L12 CoPt3 / PBEsol / N(E) within ~0.4 eV of EF 1.324 states/eV per atom / degree of spin polarisation around EF -44.31 % / maximum local spin moment 1.878 μB; vs experiment: ordered moment 1.64 μB (for Co, polarized neutron diffraction)